Compound & Symmetry & expt. & Theory & Cell volume per atom [Å³/atom] \\
\hline
monoclinic Cs2CeTb2Se6 & No. 12 & - & r2SCAN+rVV10 & 34.8 \\
tetragonal Pd15PtSn4 & No. 123 & - & r²SCAN & 15.8 \\
orthorhombic NaPdUSe3 & No. 63 & - & r²SCAN & 24.1 \\
triclinic C17H11N2O4Re & No. 2 & - & r2SCAN+rVV10 & 10.7 \\
triclinic KMg2(HPO4)(PO4)·15H2O & No. 1 & - & r2SCAN+rVV10 & 8.4 \\
tetragonal C2AS & No. 113 & volume = 12.57 Å³/atom (diffraction) & r²SCAN & 12.3 \\
tetragonal LuCr4Al8 & No. 139 & - & r²SCAN & 16.0 \\
YMgPd5P2 & P4/mmm & - & r²SCAN & 15.8 \\
monoclinic Rb2NiAuO4 & No. 8 & - & r2SCAN+U & 20.6 \\
rhombohedral Bi3AsTe3S3 & No. 160 & - & r2SCAN+rVV10 & 28.7 \\
triclinic C16H14O10 & No. 2 & volume = 9.72 Å³/atom (296 K, diffraction) & r2SCAN+rVV10 & 8.8 \\
Ta3NbRu2 & Cmmm & - & r²SCAN & 16.3 \\
monoclinic LiAsTe2 & No. 9 & - & r2SCAN+rVV10 & 26.8 \\
CoIr & Pmmn & - & r²SCAN & 12.8 \\
monoclinic La6ScIn2 & No. 12 & - & r²SCAN & 33.0 \\
FeRh9Zn2 & P4/mmm & - & r²SCAN & 13.6 \\
rhombohedral Na3DyBr6 & No. 146 & - & r2SCAN+rVV10 & 29.9 \\
Fr2Al2Sb3 & C2/m & - & r2SCAN+rVV10 & 37.3 \\
monoclinic Sr2Cu5F14 & No. 15 & - & r²SCAN & 12.3 \\
tetragonal Cr3RuRh2 & No. 123 & - & r²SCAN & 13.5 \\
orthorhombic KTl2Sb & No. 63 & - & r2SCAN+rVV10 & 33.7 \\
monoclinic Zr8Co2Ni & No. 12 & - & r²SCAN & 19.5 \\
monoclinic Cs2UI5Br & No. 8 & - & r2SCAN+U & 47.6 \\
monoclinic Ca2InSi & No. 11 & - & r²SCAN & 27.5 \\
tetragonal BaSr2CaCu & No. 123 & - & r²SCAN & 47.1 \\
monoclinic Y2Zr3Sn4 & No. 14 & - & r²SCAN & 24.7 \\
Li2PrCoH8 & P-3m1 & - & r²SCAN & 8.4 \\
orthorhombic Gd2ReC2 & No. 62 & - & r²SCAN & 17.1 \\
orthorhombic ordered In0.2Ga0.8 & No. 69 & - & r²SCAN & 19.7 \\
hexagonal Au5Zn3In & No. 193 & - & r²SCAN & 17.0 \\
monoclinic AcCrOTe2 & No. 12 & - & r²SCAN & 23.8 \\
triclinic C30H26MnN4O4S2 & No. 2 & - & r2SCAN+rVV10 & 10.1 \\